compound; space group; method; remark; result; measured
In2AlGa2As4Sb; Cm; PET-OMAD-S (machine-learned potential); -; "shear modulus (Hill average) 28.68 GPa; Young's modulus (Hill average) 73.54 GPa; highest zone-centre vibration of the computed cell 338.0 cm⁻¹; energy of mixing from In2Ga3As4Sb and In2Al3As4Sb in the Cm structure -0.098 meV/atom; Poisson's ratio (Hill average) 0.282; Vickers hardness (empirical estimate) 4.331 GPa"; -
YCu; Pm-3m; PET-MAD-S 1.6 (machine-learned potential); -; "shear modulus (Hill average) 32.78 GPa; Young's modulus (Hill average) 85.08 GPa; elastic constant C11 117.4 GPa; elastic constant C12 46.55 GPa; elastic constant C44 31.12 GPa"; C11 116 GPa, C12 47.7 GPa, C44 31.9 GPa
ordered In0.75Ga0.25Se; P2_1/m; PET-OMat-S+D3(BJ) (machine-learned potential); -; "shear modulus (Hill average) 15.36 GPa; Young's modulus (Hill average) 39.18 GPa; Poisson's ratio (Hill average) 0.275"; -
FePtSi2; P21; PBEsol; doubtful; "shear modulus (Hill average) 76.24 GPa; Young's modulus (Hill average) 206.3 GPa; Poisson's ratio (Hill average) 0.353; longitudinal speed of sound in a polycrystal 5.692 km/s; transverse speed of sound in a polycrystal 2.714 km/s; elastic Debye temperature 393.5 K"; -
Au2Cu2InSn; I4mm; PET-MAD-S 1.6 (machine-learned potential); -; "shear modulus (Hill average) 22.67 GPa; Young's modulus (Hill average) 63.05 GPa; elastic constant C11 112.9 GPa; elastic constant C12 77.73 GPa; elastic constant C13 88.26 GPa; elastic constant C33 145.7 GPa"; -
InAlCTe; R3m; MACE-MPA-0 (machine-learned potential); doubtful: it relaxed to a cell whose proportions differ from the given one's by over 8%; "shear modulus (Hill average) 18.65 GPa; Young's modulus (Hill average) 50.90 GPa; elastic constant C11 98.26 GPa; elastic constant C12 38.07 GPa; elastic constant C13 53.19 GPa; elastic constant C33 80.13 GPa"; -
TaW3Mo2; Cm; PET-MAD-S 1.6 (machine-learned potential); -; "shear modulus (Hill average) 104.7 GPa; Young's modulus (Hill average) 268.5 GPa; Poisson's ratio (Hill average) 0.282"; -
MnNiTe2; R-3m; SevenNet-l3i5 (machine-learned potential); -; "shear modulus (Hill average) 28.57 GPa; Young's modulus (Hill average) 78.06 GPa; elastic constant C11 143.8 GPa; elastic constant C12 85.75 GPa; elastic constant C13 79.41 GPa; elastic constant C33 110.4 GPa"; -
InBGa4Al6Sb12; Cm; PET-OMAD-S (machine-learned potential); -; "shear modulus (Hill average) 26.79 GPa; Young's modulus (Hill average) 68.54 GPa; highest zone-centre vibration of the computed cell 487.9 cm⁻¹; energy of mixing from InGa2Al3Sb6 and BGa2Al3Sb6 in the Cm structure 3.512 meV/atom"; -
Ag3TaSe4; P-43m; PET-OMat-S (machine-learned potential); -; "shear modulus (Hill average) 12.31 GPa; Young's modulus (Hill average) 30.51 GPa; elastic constant C11 41.54 GPa; elastic constant C12 8.56 GPa; elastic constant C44 10.10 GPa; highest zone-centre vibration of the computed cell 242.3 cm⁻¹"; -
Pt2InAs; Pmn2_1; PET-OMAD-S (machine-learned potential); -; "shear modulus (Hill average) 35.62 GPa; Young's modulus (Hill average) 98.74 GPa; Poisson's ratio (Hill average) 0.386; longitudinal speed of sound in a polycrystal 3.757 km/s; transverse speed of sound in a polycrystal 1.620 km/s; elastic Debye temperature 209.0 K"; -
InAlO3; R32; PBEsol; -; "shear modulus (Hill average) 90.11 GPa; Young's modulus (Hill average) 235.2 GPa; elastic constant C11 355.2 GPa; elastic constant C12 169.9 GPa"; -
Sb4Se3TeS2; Pm; PBE+D3(BJ); -; "shear modulus (Hill average) 23.06 GPa; Young's modulus (Hill average) 57.25 GPa; highest zone-centre vibration of the computed cell 241.8 cm⁻¹; energy of mixing from Sb4Se3Te3 and Sb4Se3S3 in the P2/m structure -5.581 meV/atom; Poisson's ratio (Hill average) 0.241"; -
VMn7C2; P4/mmm; MACE-MPA-0 (machine-learned potential); -; "shear modulus (Hill average) 86.17 GPa; Young's modulus (Hill average) 218.1 GPa; elastic constant C11 262.1 GPa; elastic constant C12 122.8 GPa; elastic constant C13 71.83 GPa; elastic constant C33 337.4 GPa"; -
BiSbSTe2; R3m; PET-OMat-S+D3(BJ) (machine-learned potential); -; "shear modulus (Hill average) 20.70 GPa; Young's modulus (Hill average) 52.60 GPa; elastic constant C11 75.71 GPa; elastic constant C12 23.46 GPa; elastic constant C13 26.84 GPa; elastic constant C33 46.42 GPa"; -
Mg2TiSiO6; Cm; MACE-MPA-0 (machine-learned potential); -; "shear modulus (Hill average) 56.03 GPa; Young's modulus (Hill average) 149.7 GPa; highest zone-centre vibration of the computed cell 870.6 cm⁻¹; energy of mixing from MgSiO3 and MgTiO3 in the C2/m structure 23.36 meV/atom"; -
Ta2Mo; Fmmm; PET-MAD-S 1.6 (machine-learned potential); -; "shear modulus (Hill average) 56.76 GPa; Young's modulus (Hill average) 151.4 GPa; Poisson's ratio (Hill average) 0.334; longitudinal speed of sound in a polycrystal 3.933 km/s; transverse speed of sound in a polycrystal 1.964 km/s; elastic Debye temperature 254.0 K"; -
Cd4ZnS3Se2; R3m; WC; -; "shear modulus (Hill average) 16.69 GPa; Young's modulus (Hill average) 46.18 GPa; elastic constant C11 91.48 GPa; elastic constant C12 52.41 GPa"; -
ordered BeBr0.5Cl1.5; Cm; PET-OMAD-S+D3(BJ) (machine-learned potential); -; "shear modulus (Hill average) 7.62 GPa; Young's modulus (Hill average) 19.04 GPa; highest zone-centre vibration of the computed cell 681.9 cm⁻¹; energy of mixing from BeBr2 and BeCl2 in the Ibam structure 1.844 meV/atom; Poisson's ratio (Hill average) 0.249"; -
FeCo4; C2/m; EAM (force field); -; "shear modulus (Hill average) 52.43 GPa; Young's modulus (Hill average) 142.3 GPa; Poisson's ratio (Hill average) 0.357; longitudinal speed of sound in a polycrystal 5.222 km/s; transverse speed of sound in a polycrystal 2.463 km/s; elastic Debye temperature 368.8 K"; -
PtCdPb; P4/nmm; PBE; -; "shear modulus (Hill average) 16.03 GPa; Young's modulus (Hill average) 44.77 GPa; elastic constant C11 98.41 GPa; elastic constant C12 61.87 GPa; elastic constant C13 56.79 GPa; elastic constant C33 97.86 GPa"; -
Al6As4SbP; Cm; PET-OMat-S (machine-learned potential); -; "shear modulus (Hill average) 38.17 GPa; Young's modulus (Hill average) 95.87 GPa; highest zone-centre vibration of the computed cell 389.3 cm⁻¹; energy of mixing from Al3As2Sb and Al3As2P in the Imm2 structure 9.435 meV/atom"; -
ordered Sc0.75Al0.25N; Pmmm; PBE; -; "shear modulus (Hill average) 152.1 GPa; Young's modulus (Hill average) 366.1 GPa"; -
zinc-blende gallium antimonide; -; SevenNet-l3i5 (machine-learned potential); -; "shear modulus (Hill average) 16.98 GPa; Young's modulus (Hill average) 41.39 GPa; elastic constant C11 41.30 GPa; elastic constant C12 16.15 GPa; elastic constant C44 20.76 GPa; Poisson's ratio (Hill average) 0.219"; shear modulus 34.2 GPa (isotropic average of measured elastic constants), Young's modulus 85 GPa (polycrystal, 298 K), C11 88.5 GPa (ZnS type, single crystal, adiabatic), C12 40.3 GPa (cubic), C44 43.22 GPa (cubic), Poisson's ratio 0.3 (sphalerite)